1. LiF (space group Fm$\bar{3}$m): PBE0 (remark: of the electrons alone, at long wavelengths) refractive index 1.40, optical birefringence 0.000; vs observed: refractive index 1.39 (at 580 nm)
2. spinel ZnCr$_2$S$_4$: r2SCAN0 average volume per atom 18 Å³/atom; vs observed: volume 17.72 Å³/atom (diffraction)